DFT results

r2SCAN gives ZrSiO4 [F-43m] an atomic volume of 23.3 Å3/atom. When ZrSiO4 (I41/amd) is measured, the volume is 10.93 Å³/atom (diffraction). PBEsol predicts that SiO$_2$ [P2$_1$3] (uniaxial strain ε = -1.2% along [110]) (remark: doubtful) has a harmonic mean of the directional hole effective masses of 2.574 mₑ. PBE predicts that Li$_2$Pb$_5$ [P4/mbm] (remark: doubtful: the k-mesh, or the interpolation on it, may be too coarse) has a DOS within ~0.4 eV of E$_F$ of 0.411 states/eV per atom. LDA gives ordered AlSe$_{0.5}$S$_{0.5}$ [P-6m2] (at 2 GPa) an atomic volume of 21.1 Å3/atom. PET-OMAD-S (machine-learned potential) predicts that Ti$_4$CdSnC$_2$ [P-6m2] (+2.4% isotropic strain within the (0001) plane) has an atomic volume of 15.0 Å3/atom. GW (G0W0@PBE) gives ordered AgCl$_{0.5}$I$_{0.5}$ [P3m1] a calculated electronic band gap of 2.01 eV. PBE gives ScInAlN$_3$ [Imm2] a calculated electronic band gap of 1.86 eV. PBEsol gives Li$_2$SrSnS$_4$ [I-42m] (uniaxial strain ε = -1.2% along [100]) an ε(0) of 10.6. PBEsol predicts that Te [Pm-3m] has a calculated electronic band gap of 0.00 eV. When Te (P3121) is measured, the band gap is 0.34 eV (bulk). PBE gives ordered InAs$_{0.75}$P$_{0.25}$ [P-43m] (remark: doubtful) a hardness (Vickers, empirical estimate) of 3.011 GPa, an aggregate compressional wave velocity V$_P$ of 3.885 km/s, a transverse elastic wave velocity in the polycrystal of 1.968 km/s and a Debye characteristic temperature from elastic data of 214.2 K. LDA predicts that W$_3$Mo$_3$PtAg [Pmmm] has an E$_{form}$ of 0.18 eV/atom. r2SCAN predicts that Ba$_2$TiSnO$_6$ [P4/mmm] (uniaxial strain ε = +2.4% along [001]) has a strain energy of 5.587 meV atom⁻¹ and a uniaxial normal stress (compression negative) of 5.399 GPa. LDA gives Tl$_2$TeCl$_6$ [Fm-3m] a calculated electronic band gap of 2.13 eV. PBE predicts that HfWO5 [I4mm] has a min. optical phonon freq. at Γ (imag. as negative) of -164.9 cm-1. PBE gives SrPbO$_3$ [I4/mcm] a mass per unit volume of 7.394 g/cc, a nearest-neighbor distance averaged over all atoms of 2.278 Å, a cell parameter a of 5.933 Å, a cell length c of 8.747 Å and a minimum pair distance r$_{min}$ around Pb sites of 2.187 Å. In experiments on SrPbO3 (orthorhombic distorted perovskite, Pnma), the density is 7.79 g/cm³. PBEsol predicts that ScInO$_3$ [R3c] has a Hill-averaged shear modulus G$_H$ of 70.41 GPa, a Hill-averaged Young's modulus of 186.3 GPa, an elastic stiffness c11 of 293.9 GPa, an elastic stiffness c12 of 153.8 GPa and an elastic stiffness c13 of 119.0 GPa. HSE06@PBE gives KBiHf$_2$O$_6$ [Fm-3m] a calculated min. direct gap of 2.297 eV. vdW-DF2 gives CuPt [P4/mmm] an atomic volume of 15.4 Å3/atom. PBEsol predicts that K$_2$GeAs$_2$ [Ibam] (+2% isotropic strain within the (001) plane) has a harmonic mean of the directional hole effective masses of 0.963 mₑ, a strain energy of 2.939 meV atom⁻¹ and an avg. in-plane stress (+ = tension) of 0.900 GPa. PBEsol predicts that ordered In$_{0.5}$Al$_{0.5}$ [R-3m] (at 8 GPa) has an atomic volume of 18.9 Å3/atom. PBE predicts that Be3CaO4 [I-42m] has an atomic volume of 8.9 Å3/atom. HSEsol gives ordered Mg$_{0.5}$Zn$_{0.5}$Te [Pmn2$_1$] a calculated min. direct gap of 2.338 eV. PBEsol gives MoFe$_2$Al [I4/mmm] (+1.5% isotropic strain within the (001) plane) a total magnetic moment per atom of 0.00 μB/atom. SevenNet-0 (machine-learned potential) predicts that Ti$_4$TaCN$_4$ [Imm2] has a min. optical phonon freq. at Γ (imag. as negative) of 99.19 cm-1. LDA predicts that K$_2$Ge$_2$CS [P3m1] has an E$_{form}$ of 0.12 eV/atom. r2SCAN gives Al$_2$TaNbO$_8$ [Pnc2] (remark: doubtful) an electron effective mass of 1.09 mₑ. PBEsol predicts that ZnSiO$_3$ [R32] (-1% isotropic strain within the (0001) plane) has a cell parameter a of 4.867 Å, a cell length c of 12.85 Å, a mass per unit volume of 5.348 g/cc, a nearest-neighbor distance averaged over all atoms of 1.830 Å, a shortest O–neighbor distance in the first coordination shell of 1.781 Å and a longest O–neighbour distance in the first coordination sphere of 1.935 Å. When unstrained ZnSiO3 (ilmenite, R-3) is measured, the density is 5.253 g/cm³ (X-ray density, powder X-ray diffraction). PBEsol gives CdHgZnS$_3$ [P3m1] (applied [1-100]–[11-20] shear of +4.5%) a nearest-neighbor distance averaged over all atoms of 2.420 Å, a shortest Cd–neighbor distance in the first coordination shell of 2.494 Å and a longest Cd–neighbour distance in the first coordination sphere of 2.497 Å. PBE predicts that BaPbTi2O6 [Pmm2] (-3% biaxial strain in the (100) plane) has an atomic volume of 13.4 Å3/atom. HSE06 gives ScBN$_2$ [P3m1] a calculated min. direct gap of 3.290 eV. CHGNet 0.3.0 (machine-learned potential) gives LuPb$_2$VO$_6$ [P4/mmm] an atomic volume of 13.9 Å3/atom. PBE gives PtNi$_3$Ge$_4$ [Pm] an E$_{form}$ of -0.35 eV/atom.